DFT results

compound; space group; system; theory; atomic volume [Å³/atom]; experiment
hexagonal diamond Si; P63/mmc; -; GFN1-xTB (tight binding); 22; Si (Fd-3m): volume = 20.02 Å³/atom (298 K, diffraction)
TaC (tantalum carbide); P63mc; -; PBEsol; 14; TaC (Fm-3m): volume = 11.04 Å³/atom (diffraction)
GeSSe; P3m1; -2% uniaxial strain along [11-20]; LDA; 20; -
intermetallic LaNi3Pb2; P6/mmm; at 1.5 GPa; PBE; 20; -
Bi2O3 (bismuth oxide); Fdd2; -; PBEsol; 16; Bi2O3 (P-421c): volume = 16.88 Å³/atom (diffraction)
AsIMg2; P3m1; -; PBEsol; 26; -
intermetallic LaIn3; Pm-3m; -; PBE; 28; -
CdZnTe2 (cadmium zinc telluride); P3m1; -; Stillinger-Weber (force field); 31; -
tetragonal perovskite O3SnSr; -; -; r2SCAN; 13; O3SnSr (Pnma): volume = 13.07 Å³/atom (diffraction)
intermetallic TaNbRu2; P4mm; +4.5% biaxial strain in the (110) plane; PBEsol; 16; -
tetragonal O3PbTi; -; -0.8% uniaxial strain along [001]; PET-OMat-S (machine-learned potential); 14; unstrained O3PbTi (P4mm): volume = 12.68 Å³/atom (298 K, diffraction)
SnGe; P63/mmc; -; r2SCAN; 24; -
Sn3N4; I-43d; -; PBE; 15; -
GePt2Si; Pmn21; -1.5% biaxial strain in the (001) plane; PBE; 16; -
Hf2N2O; I4/mmm; -; PBEsol; 17; -
O2Si; C2; -; r2SCAN; 14; O2Si (P3121): volume = 12.62 Å³/atom (diffraction)
half-Heusler HfPtSn; -; -; PBE; 22; volume = 20.94 Å³/atom (diffraction)
In5YN6 (indium yttrium nitride); P31m; -; PET-MAD-S 1.6 (machine-learned potential); 16; -
Sc3InAlN5 (scandium indium aluminum nitride); R3m; +1% biaxial strain in the (0001) plane; PBEsol; 11; -
FeCo6Pt7; P4/mmm; at 10 GPa; PBE; 13; -
As2NiO6; P-31m; -; PET-OMat-S (machine-learned potential); 10; -
ZrTi6N7 (zirconium titanium nitride); C2/m; -0.8% biaxial strain in the (001) plane; PET-OMAD-S (machine-learned potential); 10; -
AuC2O6Ru; R-3; -; PBE; 11; -
BaSrZr2O6 (barium strontium zirconium oxide); Cmcm; -1.6% biaxial strain in the (001) plane; rigid-ion Morse (force field); 14; -
cubic K3Sb; -; -; PET-OMAD-S (machine-learned potential); 37; volume = 38.29 Å³/atom (diffraction)
O6SbSn2Ta; P4/mmm; at 8 GPa; r2SCAN; 13; -
ilmenite-type AsLiO3; R-3; -1.6% biaxial strain in the (0001) plane; PBEsol; 9; unstrained AsLiO3 (R-3): volume = 9.48 Å³/atom (diffraction)
Li2TiMoO6 (lithium titanium molybdenum oxide); P4/mmm; at 20 GPa; PBE; 10; -
TiWO5 (titanium tungsten oxide); I4mm; -; vdW-DF-cx; 17; -
intermetallic Y12Fe6Pb; Im-3; -; PBE; 25; -
Pt; -; -; GFN1-xTB (tight binding); 17; volume = 15.08 Å³/atom (diffraction)
Si2C3; I-4m2; +2.4% uniaxial strain along [001]; PBEsol; 10; -